{"compound": "antiperovskite Sr3SnO", "space_group": "Pm-3m, No. 221", "system": "+0.8% uniaxial strain along [001]", "method": "PBEsol+D3", "remark": "without LO-TO splitting", "maximum zone-center phonon frequency (no LO-TO splitting) [cm⁻¹]": 273}
{"compound": "Zr2PdAu3Al2", "space_group": "P3m1, No. 156", "method": "PBEsol", "remark": "without LO-TO splitting", "maximum zone-center phonon frequency (no LO-TO splitting) [cm⁻¹]": 299}
{"compound": "Ga2AlAsN2", "space_group": "P3m1", "method": "PBEsol", "remark": "without LO-TO splitting", "maximum zone-center phonon frequency (no LO-TO splitting) [cm⁻¹]": 605}
{"compound": "PdIn2", "space_group": "I4/mcm, No. 140", "system": "-1.6% biaxial strain in the (100) plane", "method": "HSE06", "remark": "without LO-TO splitting", "maximum zone-center phonon frequency (no LO-TO splitting) [cm⁻¹]": 202}
{"compound": "barium disilicide (BaSi2)", "space_group": "P6/mmm, No. 191", "method": "PBEsol", "remark": "without LO-TO splitting", "maximum zone-center phonon frequency (no LO-TO splitting) [cm⁻¹]": 439, "observed": "BaSi2 (orthorhombic, Pnma): highest zone-centre phonon = 486 cm⁻¹ (film, Raman microscopy)"}
{"compound": "cotunnite (lead(II) chloride)", "system": "at 2 GPa", "method": "PBEsol", "remark": "without LO-TO splitting", "maximum zone-center phonon frequency (no LO-TO splitting) [cm⁻¹]": 229}
{"compound": "Au4BC", "space_group": "P4/mmm, No. 123", "method": "PET-OMat-S (machine-learned potential)", "remark": "without LO-TO splitting", "maximum zone-center phonon frequency (no LO-TO splitting) [cm⁻¹]": 167}
{"compound": "ordered In0.5Al0.5P", "space_group": "P-4m2, No. 115", "method": "HSE06", "remark": "without LO-TO splitting", "maximum zone-center phonon frequency (no LO-TO splitting) [cm⁻¹]": 435}
{"compound": "CsAgSiF6", "space_group": "P312, No. 149", "method": "PET-MAD-S 1.6 (machine-learned potential)", "remark": "without LO-TO splitting", "maximum zone-center phonon frequency (no LO-TO splitting) [cm⁻¹]": 694}
{"compound": "ordered In0.2Ga0.8P", "space_group": "R3m, No. 160", "system": "+2% uniaxial strain along [0001], other dimensions held", "method": "PBEsol", "remark": "without LO-TO splitting", "maximum zone-center phonon frequency (no LO-TO splitting) [cm⁻¹]": 369}
{"compound": "Ba2TlSbO6", "space_group": "I4/m, No. 87", "system": "at 12 GPa", "method": "r2SCAN", "remark": "without LO-TO splitting", "maximum zone-center phonon frequency (no LO-TO splitting) [cm⁻¹]": 793}
{"compound": "AgCu5", "space_group": "P4/mmm", "method": "EAM (force field)", "remark": "without LO-TO splitting", "maximum zone-center phonon frequency (no LO-TO splitting) [cm⁻¹]": 250}
{"compound": "Ba2LuAgO4", "space_group": "P4/mmm", "system": "on the lattice of Ba2ScAgO4", "method": "MACE-MPA-0+D3(BJ) (machine-learned potential)", "remark": "without LO-TO splitting", "maximum zone-center phonon frequency (no LO-TO splitting) [cm⁻¹]": 674}
{"compound": "SrIr5", "space_group": "P6/mmm, No. 191", "method": "HSE12", "remark": "without LO-TO splitting", "maximum zone-center phonon frequency (no LO-TO splitting) [cm⁻¹]": 175}
{"compound": "BaSrScTaO6", "space_group": "Cm", "method": "PBEsol", "remark": "without LO-TO splitting", "maximum zone-center phonon frequency (no LO-TO splitting) [cm⁻¹]": 817}
{"compound": "ScGeSbSe4", "space_group": "R3m", "method": "LDA", "remark": "without LO-TO splitting", "maximum zone-center phonon frequency (no LO-TO splitting) [cm⁻¹]": 278}